First-principles data

Task: estimate the r2SCAN result for CrMo₄Si₃ (I4/mcm) (+0.5% (100) biaxial strain).
Answer: mean atomic volume 14 Å³/atom

Q: What does rVV10 give for S₂Se₂SnW (C2/m)?
A: The mean atomic volume is 24 Å³/atom.

Task: estimate the rVV10 result for CdS₂Sn (Amm2).
Answer: mean atomic volume 24 Å³/atom

Task: estimate the PBEsol result for L12 AgCu₃ (Pm-3m).
Answer: mean atomic volume 13 Å³/atom

Experimentally, unstrained O4VY (I41/amd) has a volume of 13.28 Å³/atom (diffraction).
Task: estimate the PET-OMat-S (machine-learned potential) result for scheelite-type O₄VY (+2.4% (100) biaxial strain).
Answer: mean atomic volume 12 Å³/atom

Q: What does HSE06 give for CGaNb₂ (R-3m)?
A: The mean atomic volume is 14 Å³/atom.

Q: What does HSE06 give for CGaV₂ (P6₃/mmc) (-1% (0001) biaxial strain)?
A: The mean atomic volume is 11 Å³/atom.

Task: estimate the r2SCAN result for Fe₂MnNi₄Pt (P4/mmm).
Answer: mean atomic volume 12 Å³/atom

Task: estimate the HSE06 result for BrCl₃Cs₃INa₂ (I-4m2).
Answer: mean atomic volume 42 Å³/atom

Task: estimate the PBEsol result for Cu₅Mn (Cmmm).
Answer: mean atomic volume 12 Å³/atom

Task: estimate the SevenNet-l3i5 (machine-learned potential) result for Cu₂GeSeTe₃Zn (P1) (ordered, space group P1, 42% unlike pairs).
Answer: mean atomic volume 27 Å³/atom

Task: estimate the r2SCAN result for Ge₃InIr₄Mg₂ (P-4m2).
Answer: mean atomic volume 18 Å³/atom